DFT results

PBEsol predicts that the Na2CdSnS4(001) surface (I-42m, no. 121) (9.9 Å thick film) has an electron affinity (EA) of 5.70 eV. PBE+D4 predicts that the HgCdSTe(11-20) surface (R3m, no. 160) (8.9 Å thick film) has a theoretical Eg (direct) of 1.118 eV. PBE gives Nb3Al8 (C2/m) a mean separation ⟨d⟩ between niobium and its 12 closest neighbors of 2.852 angstrom. PBE predicts that IrNiSi2 (Pmc21) has a B0 of 187 GPa. PBE gives the D022 VNi3(100) surface (I4/mmm, no. 139) (8.7 Å thick film) a density of electronic states g(E) within roughly 0.2 eV on either side of the Fermi level of 1.114 states/eV per atom. HSEsol gives the t-tellurium(0001) surface (6.0 Å thick film) an ionization potential of 5.98 eV. Measurements on Te (P3121) find an ionisation energy of 4.9 eV (sum of gap and electron affinity). r²SCAN predicts that Al substituting for Hf (site 1 of 2) in Hf3SnO8 (Immm) (1 in 6) has an energy of substitution of 5.18 eV. PBEsol predicts that a 2D slab of hafnium nitride bromide has an ionization potential of 6.20 eV. PBE+D3(BJ) predicts that a film, in (11-20) orientation, of zinc selenide (≈8-Å-thick layer) has a theoretical Eg (direct) of 2.125 eV. r²SCAN+rVV10 predicts that a 2D slab of lead(II) bromide (Cmce, no. 64) (number of layers: 3) has an average nearest-neighbor distance ⟨dNN⟩ of 3.039 angstrom, an out-of-plane distance between the outermost atoms of 16.35 angstrom and a mean interlayer distance of 6.490 angstrom. PBE predicts that a neutral Ti antisite on the Al site in TiNi6Al (P4/mmm, no. 123) (32-atom supercell) has a mean outward displacement of first-shell atoms from the defect site of 0.006 angstrom and a largest displacement of a host atom of 0.012 angstrom. WC predicts that the cadmium tin arsenide(11-20) surface (R-3m, no. 166) (7.9 Å thick film) (remark: doubtful: it includes the strain energy of another functional's geometry) has a surface energy per unit area of 0.58 J/m2. PBEsol predicts that a neutral Mg vacancy defect in cubic Laves phase MgZn2 (24-atom supercell, Mg-rich conditions) has a formation enthalpy of 1.13 eV. PBEsol gives a neutral Ti antisite on the vanadium site in TiVGe4 (F222, no. 22) (36-atom cell, chemical potentials of the pure elements) a formation enthalpy of -0.93 eV. vdW-DF-cx gives ScInAlGaO6 (R3) (remark: doubtful) a hole effective mass (harmonic mean over directions) of 1.610 m_e. PBEsol predicts that the titanium digermanide(010) surface (Immm, no. 71) (3.5 Å thick film) has a vacuum work function of 4.79 eV. revPBE predicts that a neutral Ga-on-Sb antisite in Ga2PSb (P-4m2) (under +1% of biaxial strain in the (001) plane, 32-atom cell) has a theoretical E_gap (HOMO-LUMO) of 0.000 eV. LDA gives MoSi2-type Hf2Cu an average volume per atom of 17.5 A^3/atom. In experiments on it, the volume is 18.64 Å³/atom (diffraction). LDA gives NbPS (Immm, no. 71) a density of electronic states g(E) within roughly 0.2 eV on either side of the Fermi level of 0.618 states/eV per atom. PBE gives Na3BiO4 (P2/c) an average volume per atom of 13.7 A^3/atom. Experiment gives it a volume of 13.08 Å³/atom (diffraction). PBE predicts that the Sc3InAlN5(110) surface (I4mm, no. 107) (4.5 Å thick film) has an ionization potential of 3.57 eV. HSE06 predicts that a 2D slab of InAlS3 (Cm, no. 8) (layer count 1) (remark: doubtful) has an electron affinity (EA) of 4.95 eV. PBE predicts that Zn replacing In in InGaAl3N5 (R3m, no. 160) (substituted fraction x = 1/4) has an energy of substitution of 0.19 eV. LDA predicts that As substituting for Se in a sheet of GeSSe (1 in 12) (remark: doubtful) has a M_tot per cell of 0.402 Bohr magnetons and a largest local magnetic moment (spin contribution) of 0.034 Bohr magnetons. optB88-vdW predicts that a 2D slab of HfTaS2Se2 (Pm, no. 6) (layer count 1) has a density of electronic states g(E) within roughly 0.2 eV on either side of the Fermi level of 0.375 states/eV per atom. PBEsol predicts that the (100) surface of GeSiO4 (Pmn21) (7.0 Å film) has a surface energy per unit area of 2.53 J/m2. PBE+D3(BJ) predicts that As replacing Te (6-fold site) in Sb2STe2 (R3m, no. 160) (substituted fraction x = 1/14) has a cell parameter a of 4.124 angstrom, a length of lattice vector c of 28.83 angstrom, an avg. dopant–NN distance (6 neighbors) of 2.972 angstrom and a change in average atomic volume of -1.497 %. MACE-MPA-0 (machine-learned potential) predicts that the Ni3In2Bi2(110) surface (C2/m, no. 12) (7.9 Å thick film) has a surface energy per unit area of 0.75 J/m2. PBEsol predicts that Ge replacing P (site 1 of 3) in Al4P3Sb (R3m, no. 160) (substituted fraction x = 1/12) has a cell parameter a of 3.971 angstrom, a length of lattice vector c of 39.69 angstrom, an avg. dopant–NN distance (4 neighbors) of 2.401 angstrom and a change in average atomic volume of 0.718 %. revPBE gives the GaAl2(001) surface (I4/mmm, no. 139) (11.7 Å thick film) (remark: doubtful: it includes the strain energy of another functional's geometry) a surface energy per unit area of 0.85 J/m2. PBEsol gives the (100) surface of monoclinic InGaO3 (C2/m) (6.3 Å film) an ionization potential of 6.81 eV. revPBE gives the (11-20) surface of RhCo (P-6m2) (6.6 Å film) a density of electronic states g(E) within roughly 0.2 eV on either side of the Fermi level of 1.267 states/eV per atom, a spin polarization ratio near the Fermi energy of -48.80 % and a largest local magnetic moment (spin contribution) of 2.101 Bohr magnetons.